Computed values

Bi1 In1 [P6₃/mmc] | DFT (PBE) | cell volume per atom: 31.9 Å^3/atom; vs expt.: Bi1 In1 (P4/nmm): volume 29.88 Å³/atom (diffraction)
NbW2Si6 [C2/m] | PET-MAD-S 1.6 (machine-learned potential) | cell volume per atom: 13.7 Å^3/atom
spinel ZnCr₂S₄ [Fd3̄m] | PET-OMat-S (machine-learned potential) | cell volume per atom: 18.1 Å^3/atom; vs expt.: volume 17.78 Å³/atom (diffraction)
La4O4SSe [P2/m] | SevenNet-0 (machine-learned potential) | cell volume per atom: 20.4 Å^3/atom
Ge8 S4 Se3 Te1 [Cm] | rev-vdW-DF2 | cell volume per atom: 22.9 Å^3/atom
Ca1 F4 Sr1 [R3̄m] | DFT (PBE) | cell volume per atom: 15.2 Å^3/atom
As1 Bi1 O6 Rb2 [Fm3̄m] | revPBE | cell volume per atom: 15.3 Å^3/atom
O4 Si1 Ti1 [Cmmm] | MACE-MPA-0 (machine-learned potential) | cell volume per atom: 9.3 Å^3/atom
Al1 Ga4 S12 Sc3 [R3] | PET-OMat-S (machine-learned potential) | cell volume per atom: 19.8 Å^3/atom
trigonal Te | PET-OMAD-S (machine-learned potential) | cell volume per atom: 31.8 Å^3/atom; vs expt.: volume 33.99 Å³/atom (diffraction)
Al3 Ga1 Se2 Te2 [P3m1] | PET-OMat-S+D3(BJ) (machine-learned potential) | cell volume per atom: 27.3 Å^3/atom
Al5 As3 Sb2 [R3m] | DFT (PBE) | cell volume per atom: 26.1 Å^3/atom